Calculated properties

## RuRh4Pd2 (space group R-3m)
PBEsol results
formation energy: 0.03 eV per atom

## TaMo13As (space group P4/nmm, #129)
PBEsol results
shear modulus: 121 GPa
Young's modulus: 312 GPa

## Na4P2Se6 (space group P-1, #2)
r2SCAN+rVV10 results
net magnetic moment: 0.00 μB per atom

## BaSb2Te4 (space group P6_3mc, #186)
r2SCAN+rVV10 results
net magnetic moment: 0.00 μB per atom

## Ni2Mo3O11 (space group P-1, #2)
r2SCAN+U+rVV10 results
net magnetic moment: 0.00 μB per atom

## Zn5SnS6 (space group C2/m, #12)
r2SCAN+rVV10 results
bulk modulus: 60 GPa

## KNaPd2P4 (space group P-1, #2)
r²SCAN results
formation energy: -0.47 eV per atom

## SrAl2Te4 (space group I422)
r2SCAN+rVV10 results
formation energy: -0.99 eV per atom

## Ba4ScZr2TaO12 (space group I4/mmm, #139)
r²SCAN results
shear modulus: 101 GPa
Young's modulus: 251 GPa

## LiIrIn2 (space group Fm-3m, #225)
r²SCAN results
volume: 17.0 Å³ per atom
observed: volume 16.88 Å³/atom (diffraction)

## Ta4C3(10-11) surface (space group R3m, #160)
r²SCAN results
surface energy: 2.70 J/m²

## NaNi34Zn23GaGe5 (space group Cmmm), (001) surface
RPBE results
adsorption energy of O by RPBE: 0.16 eV
adsorption energy of CO by RPBE: -1.49 eV
adsorption energy of O less that of CO by RPBE: 1.65 eV